Calculated properties

| crystal | symmetry | system | method | result | lab value |
|---|---|---|---|---|---|
| LuNaSSe | I41md | +0.5% uniaxial strain along [110] | PBE | m_e* 0.38 m₀ | - |
| Cr2Br5 | C2/c, monoclinic | - | PBE | ρ 4.306 g/cc; mean nearest-neighbour (NN) spacing 2.526 Å; a-axis length 10.47 Å; cell length b 9.484 Å; c 9.144 Å; lattice angle β of the conventional cell 121.2 ° | - |
| BeCl2 | Fm-3m, cubic | - | LDA | average volume per atom 17 Å^3/atom | BeCl2 (Ibam): volume = 22.58 Å³/atom (diffraction) |
| AlN | - | freestanding sheet, uniaxially strained by +0.8% along a shortest lattice vector | PBE | energy relative to the unstrained structure 0.946 meV per atom; uniaxial stress (tension positive) 0.894 N/m | - |